(001) monoclinic BeP2 surface (space group C2/c), BeP-terminated, with 2 P beneath, from the bulk band edges; r2SCAN; ionization energy 4.97 eV
(001) monoclinic K3BP2 surface (space group C2/c), K-terminated, with P beneath, from the bulk band edges; r²SCAN+rVV10; ionization energy 2.43 eV
(010) orthorhombic SiAs2 surface (space group Pbam), As-terminated, with 2 As beneath, from the bulk band edges; r²SCAN+rVV10; ionization energy 5.14 eV
(01-12) rhombohedral SrGeF6 surface (space group R-3), F-terminated, with 2 F beneath, from the bulk band edges; HSE06; ionization energy 11.00 eV
Sr2CuO3 (space group Immm), (001) surface, ending in O over Sr, from the bulk band edges; HSE06; ionization energy 3.82 eV
(011) orthorhombic CuCsS4 surface (space group P2_12_12_1), Cs-terminated, with S beneath, from the bulk band edges; HSE06; ionization energy 4.55 eV
(110) orthorhombic NiSO4 surface (space group Cmcm), O-terminated, with S and 2 O beneath, from the bulk band edges; r²SCAN+U; ionization energy 10.12 eV
(112) monoclinic AgPdS2O8 surface (space group C2/m), O-terminated, with O beneath, from the bulk band edges; HSE06; ionization energy 8.29 eV
(103) orthorhombic Sc2Se3 surface (space group Fddd), Sc2Se3-terminated, with Sc2Se3 beneath, from the bulk band edges; HSE06; ionization energy 5.70 eV
(11-20) hexagonal InGdO3 surface, O-terminated, with 2 O, 3 In, 2 O, O and Gd6O6 beneath, from the bulk band edges; r2SCAN; ionization energy 5.89 eV
(010) monoclinic RuAsTe surface (space group P2_1/c), As-terminated, with Te beneath, from the bulk band edges; r2SCAN; ionization energy 5.34 eV
K2Ni(SO4)2·6H2O (space group P21/c), (001) surface, ending in H over half a plane of H, OH, 2 O, KH and SO2H, from the bulk band edges; HSE06; ionization energy 7.40 eV
(101) triclinic CoPO3F·3H2O surface (space group P-1), terminated by 2 H (out of OH2), with O, FH, O (out of OH2) and OH beneath, from the bulk band edges; HSE06; ionization energy 6.72 eV
(011) triclinic CuPO3F surface (space group P-1), F-terminated, with O beneath, from the bulk band edges; r2SCAN; ionization energy 7.55 eV
LaF3 (space group P63/mmc), (0001) surface, ending in F over LaF, from the bulk band edges; r2SCAN; ionization energy 8.90 eV; vs experiment: LaF3 (P-3c1): ionisation energy 11.7 eV (film, ultraviolet photoemission threshold)
Au2O3 (space group Fdd2), (101) surface, ending in O over Au, from the bulk band edges; r2SCAN; ionization energy 6.87 eV
HfNb3O6 (space group R-3), (11-20) surface, ending in O over O (out of NbO2), NbO (out of NbO2) and NbO, from the bulk band edges; r2SCAN; ionization energy 5.20 eV
lenaite (FeAgS2), (101) facet, terminated by a half layer of S, with Fe beneath, from the bulk band edges; HSE06; ionization energy 6.82 eV
(011) orthorhombic ordered Sn0.75Ge0.25O2 surface (space group Immm), terminated by 2 O, with 2 Sn beneath, from the bulk band edges; HSE06; ionization energy 9.32 eV
ZnGaAlTe4 (space group I-4), (001) surface, ending in half a plane of Ga over 2 Te, from the bulk band edges; r²SCAN+rVV10; ionization energy 5.23 eV
K3LiP2O7 (space group C2221), (110) surface, ending in O over Li and O, from the bulk band edges; r2SCAN; ionization energy 6.06 eV
C14H12CdN8S2 (space group P-1), (011) surface, ending in S (out of CS) over C (out of CH), N (out of HN), Cd, HN, CH, H, CS and H, from the bulk band edges; HSE06; ionization energy 7.18 eV
Ba3Lu4O9 (space group R3), (10-11) surface, ending in 2 O over Ba, from the bulk band edges; r2SCAN; ionization energy 5.49 eV
(101) tetragonal RhAsO4 surface (space group I4_1md), O-terminated, with RhO2 beneath, from the bulk band edges; HSE06; ionization energy 7.51 eV
Na2Mg2FeH8 (space group Pbam), (100) surface, ending in 2 H over H, from the bulk band edges; HSE06; ionization energy 5.46 eV
(102) chalcopyrite GaAs0.5P0.5 surface, Ga2AsP-terminated, with Ga2AsP beneath, from the bulk band edges; HSE06; ionization energy 5.51 eV
RbSO2F (space group P21/m), (11-1) surface, ending in O over SF, from the bulk band edges; r2SCAN; ionization energy 6.52 eV
(0001) rhombohedral AgLaTeS surface (space group R-3m), Ag-terminated, with Te beneath, from the bulk band edges; r²SCAN+rVV10; ionization energy 5.45 eV
(010) monoclinic TiCuAgTe3 surface (space group C2/m), TiCuAgTe3-terminated, with TiCuAgTe3 beneath, from the bulk band edges; r²SCAN+rVV10; ionization energy 5.10 eV
(11-1) monoclinic ordered Mg0.75Zn0.25O surface (space group Cm), Mg2O2-terminated, with MgZnO2 beneath, from the bulk band edges; r2SCAN; ionization energy 5.50 eV
alpha-CsHF2 (space group I4/mcm), (112) surface, ending in F over Cs2H2F2, from the bulk band edges; r2SCAN; ionization energy 7.41 eV
(110) monoclinic GdK3As2S8 surface (space group C2/c), K-terminated, with As beneath, from the bulk band edges; HSE06; ionization energy 6.17 eV